Compound  Symmetry  expt.  Method  Remark  Result
tetragonal MoBi$_{2}$O$_{6}$  #121  -  DFT-HSE06  -  calculated lowest direct bandgap 3.93 eV
orthorhombic NiK$_{2}$As$_{2}$  #63  -  DFT-PBE  -  calculated lowest direct bandgap 0.07 eV
tellurantimony (Sb$_{2}$Te$_{3}$)  -  -  DFT-HSE06  -  calculated lowest direct bandgap 0.58 eV
tetragonal PtTl$_{2}$Br$_{4}$  #123  -  DFT-HSE06  -  calculated lowest direct bandgap 2.60 eV
monoclinic LuCsSiS$_{4}$  #12  -  HSEsol  -  calculated lowest direct bandgap 3.56 eV; density ρ 3.98 g/cm3; formation energy ΔE$_{cp}$ relative to the most competing phases 47 meV per atom
triclinic Li$_{2}$K$_{2}$GeO$_{4}$  #2  -  DFT-r2SCAN  -  calculated lowest direct bandgap 4.40 eV
rhombohedral H$_{3}$OI  #160  -  DFT-HSE06  -  calculated lowest direct bandgap 4.91 eV
orthorhombic perovskite CoYO$_{3}$  -  -  DFT-HSE06  -  calculated lowest direct bandgap 3.20 eV
scheelite-type VYO$_{4}$  -  VYO4 (zircon, I41/amd): band gap = 3.8 eV (single crystal, optical absorption and reflectance)  DFT-HSE06  -  calculated lowest direct bandgap 4.40 eV
monoclinic BiSmBa$_{2}$O$_{6}$  #14  -  DFT-PBE  4f levels left out  calculated lowest direct bandgap 1.90 eV
orthorhombic AlK$_{2}$RbP$_{2}$  #72  -  HSEsol  -  calculated lowest direct bandgap 1.34 eV; density ρ 2.37 g/cm3; formation energy ΔE$_{cp}$ relative to the most competing phases 22 meV per atom
InTaOs2  Fm-3m  -  DFT-HSE06  -  calculated lowest direct bandgap 1.01 eV